Li2CoCl4 (Cmmm); PBE0; theoretical band gap: 4.14 eV
cubic ordered In<sub>0.25</sub>Ga<sub>0.75</sub>As (P-43m, No. 215); RPBE; volume: 26.0 Å³ per atom
Mn4GaAlB4 (C2/m); DFT-PBE; net moment: 0.17 μB per atom
face-centered cubic Ni, [001] axis strained uniaxially by -0.8%; RPBE; density of states within about 0.2 eV of the Fermi level: 1.663 states/eV per atom; mean Fermi velocity: 2.808 10⁵ m/s; spin polarisation near the Fermi level: -80.25 %; largest spin moment on one atom: 0.646 μB [expt.: unstrained Ni (Fm-3m): ordered moment = 0.6 μB (for Ni, reduced to saturation at 0 K)]
orthorhombic ordered Hf<sub>0.5</sub>Ti<sub>0.5</sub>Ge (Pmn2<sub>1</sub>, No. 31); DFT-r2SCAN (remark: doubtful); density of states within about 0.2 eV of the Fermi level: 0.249 states/eV per atom
monoclinic Ge<sub>3</sub>Hf<sub>3</sub>Si<sub>5</sub>W (P2, No. 3); DFT-PBE; density of states within about 0.4 eV of the Fermi level: 0.292 states/eV per atom
trigonal MoSSe (P-3m1, No. 164); GW (G₀W₀@PBE) (remark: doubtful); theoretical band gap: 1.14 eV [expt.: MoSSe (P3m1): band gap = 1.96 eV (film, 1 layer, 13 K, scanning tunnelling spectroscopy)]
trigonal CsCu<sub>3</sub>O<sub>2</sub> (P-3m1, No. 164); DFT-PBE (remark: without LO-TO splitting); top optical phonon: 593 cm⁻¹
orthorhombic HfMnV (Imma, No. 74); WC; volume: 14.7 Å³ per atom
orthorhombic LiCH<sub>3</sub>O<sub>3</sub> (Pna2<sub>1</sub>, No. 33), (001) biaxial strain, ε = -1.5%; MACE-MPA-0+D3(BJ) (machine-learned potential); volume: 9.8 Å³ per atom
Zr3NbC4 (R-3m), -1.2% uniaxial strain along [1-100]; SevenNet-0 (machine-learned potential); volume: 12.6 Å³ per atom
orthorhombic AgBiO<sub>4</sub>Zn<sub>2</sub> (Pmc2<sub>1</sub>, No. 26); DFT-PBEsol; theoretical band gap: 0.00 eV